compound; space group; case; method; remark; result; lab value
MoW3Te8; P-1, triclinic; -; rVV10; -; mean atomic volume 27 A^3/atom; -
KCrOsO6; P312; -; r²SCAN; doubtful: the gap is so narrow that the bands may be crossed or inverted; calculated bandgap energy 0.0 eV; -
Na3InCl6; R-3, rhombohedral; -; LDA; -; electron effective mass m* 0.56 m0; -
UCu2Si2; I4/mmm, tetragonal; -; r²SCAN; -; "near-Fermi-level density of states (DOS, window half-width ≈ 0.2 eV) 0.562 states/eV per atom; spin polarization around the Fermi energy 65.68 %; max. atomic spin moment m_s 2.332 μ_B"; ordered moment 2 μB (for U, neutron powder diffraction)
Cu5PtNi2; I4/mmm, tetragonal; -; EAM (force field); -; K_0 158 GPa; -
IrCo4Al5; P4/mmm, tetragonal; -; HSE; -; E_form -0.6 eV atom⁻¹; -
Ba6Bi3N2; I4/mmm, tetragonal; -1% [110] uniaxial strain; PET-MAD-S 1.6 (machine-learned potential); -; "strain energy 0.603 meV per atom; applied uniaxial stress (σ > 0 for tension) -0.514 GPa"; -
Ba2ZrGeO6; P4/mmm, tetragonal; -; GGA-PBEsol; -; "photon energy at which the absorption coefficient reaches 10 μm⁻¹ 4.149 eV; reflectance R at λ = 589 nm 16.03 %; refractive index at 589 nm 2.336; k at 589 nm 0.000; refractive index at 193 nm 2.123; k at 193 nm 0.857"; -
ZrNbGa; I4/mmm, tetragonal; +2% [110] uniaxial strain; PET-OMAD-S (machine-learned potential); -; "strain energy 4.551 meV per atom; applied uniaxial stress (σ > 0 for tension) 3.852 GPa"; -
ThCu2P2; P-3m1, trigonal; -; r²SCAN; -; calculated minimum direct band gap 0.717 eV; -
Ti3Sn; Pm-3m, cubic; lattice parameters set to Sc3Sn values; WC; doubtful; "elastic modulus C11 38.94 GPa; elastic modulus C12 52.38 GPa; elastic modulus C44 30.21 GPa"; -
TiTa2Mo; F-43m, cubic; -; r²SCAN; -; calculated bandgap energy 0.0 eV; -
BeLi2F4; I-42m; -; r²SCAN; -; electron effective mass m* 0.75 m0; -
PbSrPBr; R3m, rhombohedral; +1% [1-100] uniaxial strain; vdW-DF-cx; -; electron effective mass m* 0.29 m0; -
PdCu2Al3; P4/mmm; -; MACE-MPA-0 (machine-learned potential); without LO-TO splitting; highest phonon wavenumber at q = 0 (without LO–TO splitting) 316 cm^-1; -
Ge2Sn3C3; Pm, monoclinic; -; PET-OMAD-S (machine-learned potential); -; mean atomic volume 18 A^3/atom; -
Ni8AgAu3; P-6m2; -; GGA-PBEsol; -; E_form 0.3 eV atom⁻¹; -
Ag2HgSiSeTe3; Cm, monoclinic; -; TASK; -; hole effective mass (harmonic mean over directions) 0.230 m0; -
TiMoAuAl5; Pmm2; -; PET-MAD-S 1.6 (machine-learned potential); -; K_0 127 GPa; -
Mg2Cd3S4Se; Imm2, orthorhombic; lattice parameters set to Mg2Zn3S4Se values; HSE; -; calculated bandgap energy 3.1 eV; -
ZnAlInS2Te2; C2, monoclinic; -; LDA; doubtful; electron effective mass m* 0.16 m0; -
Ag4Ge2S4TeSe; Cm; -; GW (G0W0@r2SCAN); -; calculated bandgap energy 1.3 eV; -
NbW3S3Se5; P3m1; -; rev-vdW-DF2; -; mean atomic volume 20 A^3/atom; -
MgZrNi4; F-43m; -; revTPSS; -; near-Fermi-level density of states (DOS, window half-width ≈ 0.2 eV) 0.601 states/eV per atom; -
Nb2Fe3Sn2; R3m, rhombohedral; -; PET-OMat-S (machine-learned potential); without LO-TO splitting; highest phonon wavenumber at q = 0 (without LO–TO splitting) 265 cm^-1; -
VRuCoAl; P4mm; -; AM05; -; "near-Fermi-level density of states (DOS, window half-width ≈ 0.2 eV) 0.894 states/eV per atom; average electron speed at the Fermi level 1.695 10⁵ m/s; spin polarization around the Fermi energy 34.42 %; max. atomic spin moment m_s 0.593 μ_B"; -
RaSrCaFeS6; F-43m, cubic; ferromagnetic order; HSE; -; max. atomic spin moment m_s 2.991 μ_B; -
CdZrN2; P3m1, trigonal; -; vdW-DF3-opt1; -; E_form -0.9 eV atom⁻¹; -
Mn2IrRh2PtAl2; P-4m2, tetragonal; -; HSEsol; -; "near-Fermi-level density of states (DOS, window half-width ≈ 0.2 eV) 0.125 states/eV per atom; spin polarization around the Fermi energy 18.02 %; max. atomic spin moment m_s 4.139 μ_B"; -
Cs2AgAuSe2; P-6m2, hexagonal; -; GGA-PBEsol; -; "elastic modulus C44 13.63 GPa; VRH Poisson's ratio 0.299; polycrystalline longitudinal sound velocity 2.922 km s⁻¹; transverse wave speed c_T in a polycrystalline solid 1.565 km s⁻¹; θ_D from the mean sound velocity 165.6 K"; -
zircon lutetium orthovanadate; -; +3% (001) biaxial strain; r²SCAN; -; calculated bandgap energy 3.3 eV; unstrained LuVO4 (I41/amd): band gap 3.87 eV (luminescence excitation spectra)
LaAuAl; P-6m2, hexagonal; -; r²SCAN; -; "ρ 8.256 g/cm3; average nearest-neighbor distance 2.883 Å; lattice parameter along the a axis 4.617 Å; c-axis length 3.954 Å; mean bond length between the Au site and its 3 nearest neighbours 2.666 Å"; -